MoTaO₄, free-standing 2D crystal, biaxially strained in plane by -0.75% by LDA+U → average DOS within approximately ±0.2 eV of the Fermi level 0.305 states/eV per atom
Ga₂SiTe (P3m1, #156), (0001) plane strained biaxially by +2% by DFT-LDA → calculated band-gap energy 0.00 eV
Al₅CuMo₂ (P4/mmm, #123) by DFT (PBEsol) (remark: doubtful: it includes the strain energy of another functional's geometry) → formation energy per atom -0.26 eV per atom
B2 KI by r2SCAN meta-GGA → volume 39.6 A^3/atom [expt.: KI (Fm-3m): volume = 43.78 Å³/atom (diffraction)]
ZrCr2N3 (I4/mmm) by PET-OMat-S (machine-learned potential) (remark: not the ground state) → C44 52.76 GPa
Al4TeSe2S (P3m1) by PET-OMat-S+D3(BJ) (machine-learned potential) → Voigt–Reuss–Hill shear modulus 15.95 GPa, modulus of elasticity (Hill average) 40.28 GPa, C11 88.67 GPa, C12 20.92 GPa, C13 9.01 GPa, C33 32.65 GPa
GaFeCs₂S₄ (C2, #5), (001) plane strained biaxially by +3% by DFT (PBE) (remark: doubtful) → hole eff. mass (directional harmonic avg.) 2.985 m_0
ordered Mg₀.₈Cd₀.₂S (R3m, #160) by PBE+D3(BJ) → electron band mass 0.24 m_0
MoSe2, sheet by DFT (PBEsol) → electron band mass 0.52 m_0
PtVHf₂Si₄ (Pm, #6), +2% axial strain in the [100] direction by PET-MAD-S 1.6 (machine-learned potential) → volume 15.9 A^3/atom
BAlNSb (R3m, #160), at 4 gigapascals by rSCAN → average DOS within approximately ±0.2 eV of the Fermi level 0.180 states/eV per atom
NbYO₄ (P2₁, #4) by DFT (PBEsol) → cell parameter a 5.163 angstrom, b 5.178 angstrom, cell parameter along the c axis 5.336 angstrom, D_calc 5.780 g/cm3, average nearest-neighbour interatomic distance 2.015 angstrom, lattice angle β of the conventional cell 98.06 degrees [expt.: NbYO4 (C2/c): density = 5.52 g/cm³]
CuAu-ordered GaAs₀.₅P₀.₅ by PET-OMAD-S (machine-learned potential) → volume 21.4 A^3/atom
PtCo3Si4 (Amm2) by r2SCAN meta-GGA → net spin moment 0.25 μB per atom
TaSn (P63/mmc) by DFT (PBEsol) → D_calc 9.314 g/cm3, average nearest-neighbour interatomic distance 2.719 angstrom, cell parameter a 4.763 angstrom, cell parameter along the c axis 5.438 angstrom, average nearest-neighbor distance at the 4-coordinate Ta site 2.735 angstrom
NbNBr (Pmn21) by r2SCAN meta-GGA → average DOS within approximately ±0.2 eV of the Fermi level 0.416 states/eV per atom
Ta₂YLaO₈ (P2, #3), -0.5% axial strain in the [010] direction by DFT (PBE) → hole eff. mass (directional harmonic avg.) 2.276 m_0
VTiO₄ (Cmmm, #65), -2% axial strain in the [001] direction by DFT (PBE) → cell parameter a 6.559 angstrom, b 6.618 angstrom, cell parameter along the c axis 2.845 angstrom, D_calc 4.379 g/cm3, average nearest-neighbour interatomic distance 1.921 angstrom, shortest O–neighbor distance in the first coordination shell 1.912 angstrom
Ni₂CoSi₆ (Cmmm, #65) by GFN1-xTB (tight binding) → volume 14.5 A^3/atom
ordered Sn₀.₅Ge₂.₅N₄ (F-43m, #216), +1.6% uniaxial deformation along [001], cell otherwise fixed by HSE06@PBE → calculated band-gap energy 2.27 eV
ordered WS₀.₇₅Se₁.₂₅ (Cm, #8), (100) plane strained biaxially by -0.75% by PBE+D3(BJ) → hole eff. mass (directional harmonic avg.) 0.784 m_0, elastic strain energy 1.816 meV atom⁻¹, mean in-plane normal stress in the tension-positive convention -1.985 GPa
HfTiO4 (I-4m2) by DFT (PBEsol) → cell parameter a 3.878 angstrom, cell parameter along the c axis 10.03 angstrom, D_calc 6.396 g/cm3, average nearest-neighbour interatomic distance 1.978 angstrom, shortest Hf–neighbor distance in the first coordination shell 2.012 angstrom, longest Hf bond length in the first coordination shell 2.133 angstrom [expt.: HfTiO4 (Pbcn): density = 7.21 g/cm³]
TaPb₂FeO₆ (Fm-3m, #225) by PET-OMat-S (machine-learned potential) → volume 12.7 A^3/atom
ordered TiS₁.₄Se₀.₆ (P3m1, #156), using the Hf₅S₇Se₃ cell parameters by PBE+D3(BJ) → average nearest-neighbour interatomic distance 2.506 angstrom, average nearest-neighbor distance at the 6-coordinate Ti site 2.512 angstrom